Computed values

Q: What does r2SCAN give for SnS2 in Pbcn (remark: without LO-TO splitting)?
A: The top zone-centre optical mode is 348 cm^-1.
As measured, SnS2 (P-3m1) has a highest zone-centre phonon of 339 cm⁻¹ (single crystal, room-temperature far-infrared reflectivity).

Q: What does r2SCAN give for SnGe6Si in P3m1 (at 1 GPa) (remark: without LO-TO splitting)?
A: The top zone-centre optical mode is 374 cm^-1.

Q: What does PBEsol give for LaLuTa2O8 in C2 (remark: without LO-TO splitting)?
A: The top zone-centre optical mode is 798 cm^-1.

Q: What does r2SCAN give for Ag2ZnHfTe4 in I-42m (remark: without LO-TO splitting)?
A: The top zone-centre optical mode is 183 cm^-1.

Q: What does LDA give for Sr4Cd in Pm-3m (remark: without LO-TO splitting)?
A: The top zone-centre optical mode is 159 cm^-1.

Task: estimate the PBEsol result for VIr in Pm-3m (remark: without LO-TO splitting).
Answer: top zone-centre optical mode 179 cm^-1

Task: estimate the MACE-MPA-0 (machine-learned potential) result for MgAl2SiO6 in R-3 (remark: without LO-TO splitting).
Answer: top zone-centre optical mode 785 cm^-1

Task: estimate the PBEsol result for Cs2GeP2 in Ibam (-3.6% (100) biaxial strain, out-of-plane dimension fixed) (remark: without LO-TO splitting).
Answer: top zone-centre optical mode 375 cm^-1

Task: estimate the vdW-DF3-opt1 result for Zn2NH in R-3m (remark: without LO-TO splitting).
Answer: top zone-centre optical mode 733 cm^-1

Task: estimate the PET-OMat-S (machine-learned potential) result for AgSc2In in P4/mmm (remark: without LO-TO splitting).
Answer: top zone-centre optical mode 223 cm^-1

Q: What does LDA give for wurtzite ZnO in P63mc (-2% biaxial strain in the (10-10) plane) (remark: without LO-TO splitting)?
A: The top zone-centre optical mode is 557 cm^-1.
In the lab, ZnO (P63mc) shows a highest zone-centre phonon of 552 cm⁻¹ (the silent B1 mode, at 10 K, by inelastic neutron scattering, on a single crystal).

Task: estimate the r2SCAN result for La2GaAl2Ge in P-6m2 (+1% (0001) biaxial strain, out-of-plane dimension fixed) (remark: without LO-TO splitting).
Answer: top zone-centre optical mode 333 cm^-1

Task: estimate the PET-OMat-S (machine-learned potential) result for Ba2LaRuO6 in P-1 (at 4 GPa) (remark: not the ground state; without LO-TO splitting).
Answer: top zone-centre optical mode 734 cm^-1

Q: What does SevenNet-l3i5 (machine-learned potential) give for Ru2Cu3 in I4/mmm (remark: without LO-TO splitting)?
A: The top zone-centre optical mode is 227 cm^-1.

Q: What does r2SCAN give for Ni2CuIn in P4/mmm (remark: without LO-TO splitting)?
A: The top zone-centre optical mode is 247 cm^-1.

Task: estimate the r2SCAN result for VIr3 in Pm-3m (at 6 GPa) (remark: without LO-TO splitting).
Answer: top zone-centre optical mode 190 cm^-1